Computed values

compound; space group; system; method; remark; result; experiment
Zr3In; P63/mmc; neutral Zr-on-In antisite (site 1 of 2), 32-atom cell; HSE06 hybrid DFT; doubtful: the average over energy may be far from the value at the Fermi level itself, and can even change the other way; electronic DOS in a window of about ±0.4 eV centered on the Fermi energy 0.742 states/eV per atom; -
CaLiSb; Pnma; -; r2SCAN meta-GGA; -; "lattice parameter a 7.662 Å; b 4.638 Å; c-axis lattice parameter 8.321 Å"; a = 7.643, b = 4.632, c = 8.292 Å (on the paper's own axes)